First-principles data

rubidium tantalate (space group R-3) | MACE-MPA-0 (machine-learned potential) | K<sub>0</sub> 61 GPa
Ca2OBrI (space group C2/m) | DFT-r2SCAN | average first-shell bond length around the Ca site 2.247 Å
AlCoCuTi (space group F-43m), on the lattice of TiIrCoAl | PBEsol+DMFT | calculated bandgap 0.0 eV
H<sub>6</sub>O<sub>2</sub>ICl (space group R3m) | DFT (LDA) (remark: doubtful: it relaxed to a cell whose proportions differ from the given one's by over 8%) | average volume per atom 12 Å³/atom
PbMgF<sub>6</sub> (space group R-3) | DFT-r2SCAN | lowest q = 0 optical phonon frequency ν<sub>opt</sub> (minus sign if imaginary) 123.6 cm-1 | relative permittivity ε<sub>r</sub> (electronic contribution, averaged over directions) 2.299 | isotropically averaged refractive index n(λ → ∞) 1.516 | double refraction (n<sub>e</sub> − n<sub>o</sub>) 0.007
YScO3 (space group Imma) | DFT-r2SCAN | lattice parameter a 5.605 Å | b 8.101 Å | unit-cell edge length c 5.509 Å | ρ<sub>calc</sub> 4.829 g/cm³ | avg. NN distance r<sub>NN</sub> 2.109 Å | shortest Sc–neighbor distance in the first coordination shell 2.063 Å [experiment: YScO3 (perovskite, Pnma): density 4.931 g/cm³ (from unit-cell volume)]
ScFe<sub>2</sub>MoN (space group P4/mmm) | r2SCAN+SOC | magnetic moment per atom 0.0 μB per atom
MoMgSrBaO<sub>6</sub> (space group F-43m) | DFT-PBEsol | static dielectric constant ε<sub>0</sub> 32
YLu<sub>5</sub>O<sub>9</sub> (space group P3m1) | DFT-r2SCAN | directional harmonic mean hole mass ⟨1/m<sub>h</sub>*⟩⁻¹ 1.059 mₑ
GeSi<sub>5</sub>C<sub>5</sub>Sn (space group P3m1), at 10 GPa | DFT-r2SCAN | DOS within ~0.4 eV of E<sub>F</sub> 0.103 states/eV per atom
CrInO<sub>2</sub> (space group R-3m) | DFT-HSE06 | magnetic moment per atom 0.7 μB per atom
CdBeO<sub>2</sub> (space group I-42d), at 12 GPa | DFT-PBEsol | static dielectric constant ε<sub>0</sub> 11
Ga<sub>2</sub>SSe<sub>2</sub> (space group Imm2) | mBJ | calculated minimum direct band gap 2.470 eV
SnGe<sub>5</sub>Si<sub>2</sub> (space group Cmm2), +3% biaxial strain in the (001) plane | DFT-r2SCAN | longest center-to-vertex distance in the Ge coordination polyhedron 2.611 Å | out-of-plane strain normal to (001) -2.224 %
Ir<sub>3</sub>V (space group Pm-3m) | optB88-vdW | lowest q = 0 optical phonon frequency ν<sub>opt</sub> (minus sign if imaginary) 111.9 cm-1
ZrRuZn2 (space group P4/mmm), on the lattice of ZrRuAu2 | DFT-r2SCAN (remark: doubtful) | avg. Fermi velocity v<sub>F</sub> 4.442 10⁵ m/s
V<sub>2</sub>BiYO<sub>8</sub> (space group I-4m2) | DFT-r2SCAN | calculated minimum direct band gap 3.401 eV [experiment: Bi0.5Y0.5VO4 (alloy, I41/amd): band gap 2.7 eV (diffuse reflectance onset)]
HgCdSr<sub>4</sub>As<sub>4</sub> (space group Cm), +0.5% biaxial strain in the (001) plane | DD-RSH-CAM+SOC | calculated minimum direct band gap 0.874 eV
WPbRaO<sub>6</sub> (space group P312) | DFT-PBEsol | average volume per atom 17 Å³/atom
Cr<sub>2</sub>Mo<sub>6</sub>Ti<sub>3</sub>Zr (space group R3m) | DFT-PBEsol | K<sub>0</sub> 206 GPa
ScHf5 (space group P-62m) | DFT-r2SCAN | DOS within ~0.2 eV of E<sub>F</sub> 0.630 states/eV per atom
Mo2Al (space group P63/mmc) | DFT-PBEsol | K<sub>0</sub> 214 GPa
MgPb<sub>3</sub>S<sub>3</sub>Se (space group R3m) | optB88-vdW | average volume per atom 25 Å³/atom
CdZn2Se2Te (space group Cmc21) | DFT-HSE06 | calculated bandgap 2.0 eV
In<sub>2</sub>Au<sub>2</sub>Sb (space group P-3m1) | RPA@r2SCAN | enthalpy of formation -0.1 eV atom⁻¹
NiPSe (space group Pmn2<sub>1</sub>) | DFT-PBEsol | DOS within ~0.2 eV of E<sub>F</sub> 0.540 states/eV per atom | Voigt–Reuss–Hill shear modulus 55.55 GPa | VRH Young's modulus 146.0 GPa | ν<sub>VRH</sub> 0.314 | v<sub>L</sub> (polycrystal) 5.813 km/s | v<sub>t</sub> (polycrystal) 3.026 km/s
RhRu (space group Pmmn) | DFT-HSE06 | DOS within ~0.2 eV of E<sub>F</sub> 0.795 states/eV per atom | avg. Fermi velocity v<sub>F</sub> 6.218 10⁵ m/s
K2Sn2TeSe5 (space group P1) | DFT-PBEsol (remark: doubtful: it relaxed to a cell whose proportions differ from the given one's by over 8%) | lowest q = 0 optical phonon frequency ν<sub>opt</sub> (minus sign if imaginary) 34.73 cm-1 | relative permittivity ε<sub>r</sub> (electronic contribution, averaged over directions) 7.622 | isotropically averaged refractive index n(λ → ∞) 2.761
BiMgBaF (space group P4/nmm) | TASK | calculated bandgap 2.0 eV [experiment: band gap 0.9 eV (LaOAgS-type (1111) tetragonal, powder, diffuse reflectance)]
NbAsP (space group P-1) | DFT-PBEsol | average volume per atom 17 Å³/atom
TiSnSe<sub>2</sub>Te<sub>2</sub> (space group P3m1) | r2SCAN+D3(BJ) | DOS within ~0.2 eV of E<sub>F</sub> 0.271 states/eV per atom
wolframite-type nickel molybdate, -1% biaxial strain in the (010) plane | MACE-MPA-0 (machine-learned potential) (remark: not the ground state) | average volume per atom 11 Å³/atom